MnRh2In (space group P4/mmm, #123); HSE06 hybrid DFT; V/N 15.4 A^3/atom
NiSi (space group C2, #5); SevenNet-l3i5 (machine-learned potential); V/N 11.3 A^3/atom; vs experimental value: NiSi (Pnma): volume 12.09 Å³/atom (diffraction)
YNbSe4 (space group I41/a, #88), at 6 GPa; SevenNet-l3i5 (machine-learned potential) (remark: doubtful: it relaxed to a cell whose proportions differ from the given one's by over 8%); V/N 23.2 A^3/atom
LiCa2AgCl6 (space group R3, #146); PET-MAD-S 1.6 (machine-learned potential); V/N 24.6 A^3/atom
Sc4AgCu2Zn (space group R-3m); WC; V/N 17.7 A^3/atom
Ag2PbSnO4 (space group P-6m2, #187), at 9 GPa; DFT (PBEsol); V/N 15.2 A^3/atom
orthorhombic InVO4, at 15 GPa; mBEEF; V/N 10.9 A^3/atom; vs experimental value: InVO4 (Cmcm) at ambient pressure: volume 13.53 Å³/atom (diffraction)
H2VO3 (space group C2/c, #15), spins alternating (001) planes; r2SCAN+D3(BJ); V/N 8.2 A^3/atom
γ-Ti3O5 (space group C2/c, #15); r2SCAN meta-GGA; V/N 10.6 A^3/atom; vs experimental value: volume 10.68 Å³/atom (300 K, diffraction)
Zr6SnBi2 (space group P-62m); DFT (PBEsol); V/N 23.0 A^3/atom
Cd3HgS3Se (space group P4/mmm, #123); TM; V/N 20.9 A^3/atom
Nb4Ru5Pt (space group C2/m); PET-MAD-S 1.6 (machine-learned potential); V/N 15.6 A^3/atom
Fr3RbCu4 (space group Pmmm, #47), +1% biaxial strain in the (001) plane; PET-MAD-S 1.6 (machine-learned potential); V/N 40.7 A^3/atom
RaSrCaFeO6 (space group F-43m, #216); r2SCAN+rVV10; V/N 13.6 A^3/atom
Pt4CoAl5 (space group P4/mmm, #123); r2SCAN+rVV10; V/N 13.8 A^3/atom
Ru2NiCu5 (space group C2/m, #12), at 10 GPa; r2SCAN meta-GGA; V/N 11.6 A^3/atom
VMn2Ge (space group P4/mmm, #123); SevenNet-0 (machine-learned potential) (remark: doubtful: it relaxed to a cell whose proportions differ from the given one's by over 8%); V/N 12.4 A^3/atom
FeIr4In3 (space group P4/mmm, #123), -1.2% biaxial strain in the (001) plane; DFT (PBEsol); V/N 15.6 A^3/atom
KCNS (space group Pbcm, #57); DFT (PBEsol); V/N 20.5 A^3/atom; vs experimental value: volume 20.93 Å³/atom (diffraction)
C10H10Cl4N2Zn (space group P21/c, #14); rVV10; V/N 12.3 A^3/atom; vs experimental value: volume 12.59 Å³/atom (173 K, diffraction)
KFeO3 (space group Pm-3m, #221); HSE06 hybrid DFT; V/N 11.2 A^3/atom
BaHgAsF (space group P4/nmm), at 1.5 GPa; vdW-DF3-opt2; V/N 22.4 A^3/atom
GeI3F (space group Pnma, #62), at 4.5 GPa; r2SCAN+rVV10; V/N 29.3 A^3/atom
MnGaAl (space group P42/mmc); SevenNet-l3i5 (machine-learned potential); V/N 15.9 A^3/atom